First-principles data

We ran HISS on Be2PN3 (Cmc21) (at 2.5 GPa) and found that its computed bandgap is 7.11 eV. We ran HSE06 on CrGa2 (P6/mmm) and found that its computed bandgap is 0.00 eV. Measurements on IrSn (P63/mmc) find a volume of 19.05 Å³/atom (diffraction). We ran OFR2 on IrSn (Cmcm) and found that its V/N is 19.2 Å3/atom. When Ti3MoIr2 (Cmmm) (-1% biaxial strain in the (001) plane) is calculated with HSE06, the density of states N(E) averaged over approximately EF ± 0.2 eV is 0.229 states/eV per atom, the strain energy per atom is 4.782 meV atom⁻¹ and the mean biaxial stress (tension positive) is -5.041 GPa. We ran HSE03 on Hg7S5Te2 (R3m) and found that its computed bandgap is 0.00 eV. When magnesium metastannate (MgSnO3) (P21/m) (-2.4% uniaxial strain along [010], other dimensions held) is calculated with PET-OMat-S (machine-learned potential), the strain energy per atom is 5.806 meV atom⁻¹ and the tension-positive uniaxial stress is -5.804 GPa. We ran HSE06 on BaSrIr2Ge6 (Amm2) and found that its E_f is -0.57 eV atom⁻¹. We ran r²SCAN on V2Ta3 (R-3m) and found that its phonon-limited basal-plane resistivity at room temperature is 34.32 micro-ohm cm, its phonon-induced electrical resistivity in the c direction at room temperature is 31.58 micro-ohm cm, its λ is 1.089 and its electron mean free path (EMFP) at room temperature is 2.023 nm. We ran PET-OMat-S+D3(BJ) (machine-learned potential) on Cu2HgGeS2Se2 (C2) and found that its E_f is -0.28 eV atom⁻¹. When RbK2ScCl6 (R-3) is calculated with LDA, the V/N is 29.2 Å3/atom. We ran HSE06 on TaW2Si6 (C222) and found that its computed bandgap is 0.00 eV. When RbCsPb2As2 (C2/m) is calculated with r²SCAN, the average distance from the Pb site to its 3 nearest neighbors is 2.834 Å. When InAlO3 (R-3) is calculated with PBEsol, the E_f is -2.36 eV atom⁻¹. We ran WC on MgZnCl4 (I-4) (remark: doubtful: it includes the strain energy of another functional's geometry) and found that its mixing energy relative to ZnCl2 and MgCl2 in the I-42d structure is 1.388 meV atom⁻¹. When BaAuZn2Si (I4mm) is calculated with vdW-DF3-opt2, the density of states N(E) averaged over approximately EF ± 0.2 eV is 0.373 states/eV per atom. We ran r²SCAN+rVV10 on ReWS2Se2 (Cm) and found that its average distance from the Re site to its 6 nearest neighbors is 2.453 Å. We ran PET-OMAD-S (machine-learned potential) on AlB2N2P (I-4m2) and found that its E_f is -0.67 eV atom⁻¹. When chalcopyrite ZnGeSb2 (I-42d) is calculated with r²SCAN, the a-axis length is 6.119 Å, the cell length c is 12.16 Å, the D_calc is 5.565 g cm⁻³, the mean nearest-neighbour distance is 2.637 Å, the smallest first-neighbour distance of germanium is 2.659 Å and the longest Ge–neighbour distance in the first coordination sphere is 2.659 Å. When Ag2SnTeO6 (R3) is calculated with PBEsol, the lowest zone-centre optic mode frequency (negative when imaginary) is 72.21 cm^-1. We ran LDA on lithium aluminum oxide (LiAlO2) (I-42d) and found that its lowest zone-centre optic mode frequency (negative when imaginary) is 297.9 cm^-1. When IrNi7 (Fm-3m) is calculated with AM05, the E_f is 0.02 eV atom⁻¹. When CrIr3 (Pm-3m) (-0.75% biaxial strain in the (110) plane) is calculated with v2-sregTM, the magnetic moment per atom is 0.33 μB/atom. When LuMoO4Cl (P-1) is calculated with HSE06, the computed direct band gap is 4.395 eV. We ran PBEsol on YScCu2O2Se2 (P4mm) and found that its V/N is 15.1 Å3/atom. We ran r²SCAN+SOC on SnB (R3m) and found that its density of states N(E) averaged over approximately EF ± 0.2 eV is 0.248 states/eV per atom and its average band velocity magnitude at EF is 10.90 10⁵ m/s. We ran WC on W4VN5 (P-6m2) and found that its density of states N(E) averaged over approximately EF ± 0.2 eV is 0.451 states/eV per atom. We ran r²SCAN on Cr2Ru (Fd-3m) and found that its computed bandgap is 0.00 eV. We ran OFR2 on MnCoGa (I4mm) and found that its magnetic moment per atom is 1.60 μB/atom. When InVSe2 (P-6m2) is calculated with HSE06, the lowest zone-centre optic mode frequency (negative when imaginary) is 23.64 cm^-1. When Pd2Ag2Al (I4/mmm) is calculated with PET-OMat-S (machine-learned potential), the Hill-averaged shear modulus GH is 39.69 GPa, the Young's modulus E in the Hill approximation is 106.8 GPa, the C11 is 165.2 GPa, the C12 is 82.52 GPa, the C13 is 101.1 GPa and the C33 is 141.8 GPa. When ZrNbMo4 (P-3m1) is calculated with PET-OMat-S (machine-learned potential), the V/N is 17.0 Å3/atom. We ran HISS on Fe3AlNi2 (P3m1) and found that its computed bandgap is 0.00 eV.